Calculated properties

According to HSE, Ti2N [R-3m] has a heat of formation of -1.33 eV per atom. Measurements on Ti2N (P42/mnm) find a formation enthalpy of -397.4 kJ/mol (handbook value quoted as experimental).